Ba2SrTi3O9 (P4/mmm), ε_[001] = +1%, uniaxial | HSE06 | theoretical band gap: 3.1 eV
Zr2V3Mn (R-3m) | PBEsol | theoretical band gap: 0.0 eV
Hf3ZrO8 (P-4m2), +1.6% biaxial strain in the (110) plane | PET-OMat-S (machine-learned potential) | volume: 12 Å³ per atom
SnGeSi2O8 (C2), ε_biax = +3% in the (001) plane, all other strains zero | HSE06@PBE | theoretical band gap: 5.1 eV
HfTiS4 (P-3m1) | PBE+D3(BJ) | bulk modulus: 43 GPa
Cs2SnF6 (Fm-3m) | GW (G₀W₀@PBEsol) | theoretical smallest direct gap: 9.800 eV
HfZrNb2O8 (P-4m2), ε_biax = +2% in the (001) plane, all other strains zero | PET-MAD-S 1.6 (machine-learned potential) | energy relative to the unstrained cell: 16.19 meV/atom | mean in-plane stress, positive in tension: 11.66 GPa
NiHg (Pm-3m) | MACE-MPA-0 (machine-learned potential) (remark: without LO-TO splitting) | highest zone-center phonon: 148 cm⁻¹
defect chalcopyrite ZnGa2S4 (I-4), biaxially strained by +2% in the (001) plane | HSE06@PBE | theoretical band gap: 3.3 eV
Bi (P4/nmm), at 1.5 gigapascals | optB88-vdW (remark: doubtful) | mean Fermi velocity: 13.09 10⁵ m/s
MgZnGe2O6 (R3), fixed MgZnSn2O6 cell | SevenNet-0 (machine-learned potential) | shear modulus (Hill average): 38.11 GPa | Young's modulus (Hill average): 94.95 GPa | elastic constant C11: 177.0 GPa | elastic constant C12: 82.39 GPa | elastic constant C13: 6.29 GPa | elastic constant C33: 85.42 GPa
Co2AgPd (P2/m) | PBEsol | density of states within about 0.2 eV of the Fermi level: 1.196 states/eV per atom | mean Fermi velocity: 2.766 10⁵ m/s | spin polarisation near the Fermi level: -74.52 % | largest spin moment on one atom: 1.811 μB
PdCr2RuP4 (P-3m1) | MACE-MPA-0 (machine-learned potential) | bulk modulus: 172 GPa
ScGaO3 (R3c) | PBE | formation energy: -2.6 eV per atom
YScInN3 (I4mm), -1% biaxial strain in the (100) plane | PET-OMAD-S (machine-learned potential) | volume: 13 Å³ per atom
tetragonal perovskite PbTiO3, ε_[001] = +1.6%, uniaxial | SCAN (remark: doubtful: it relaxed to a cell whose proportions differ from the given one's by over 8%) | energy relative to the unstrained cell: -0.128 meV/atom | uniaxial stress, positive in tension: 0.160 GPa
monoclinic Li2MnO3 | mBJ | theoretical band gap: 3.6 eV; vs observed: band gap = 2.17 eV (powder, diffuse reflectance)
Ge5Si3 (P3m1) | PBE | lattice constant a: 3.978 Å | lattice constant c: 13.05 Å | density: 4.154 g/cm³ | mean distance to the nearest neighbour: 2.426 Å | shortest distance from Si to its first shell of neighbours: 2.414 Å | longest distance from Si to its first shell of neighbours: 2.437 Å
Cu, ε_[111] = +0.8%, uniaxial | GFN1-xTB (tight binding) | volume: 14 Å³ per atom; vs observed: unstrained Cu (Fm-3m): volume = 11.81 Å³/atom (diffraction)
TaNbP2 (Imm2), biaxially strained by -1% in the (010) plane | LDA | energy relative to the unstrained cell: 3.618 meV/atom | mean in-plane stress, positive in tension: -3.577 GPa
NbReS4, two-dimensional structure, biaxial in-plane strain ε = +1.2% | HSE06@PBE | theoretical band gap: 1.7 eV
K4Pd3AuPb4 (C222) | PBEsol | formation energy: -0.2 eV per atom
SrCo4C (Pnma) | PBE | volume: 13 Å³ per atom
HfTiTa2O8 (C222) | MACE-MPA-0 (machine-learned potential) (remark: without LO-TO splitting) | highest zone-center phonon: 605 cm⁻¹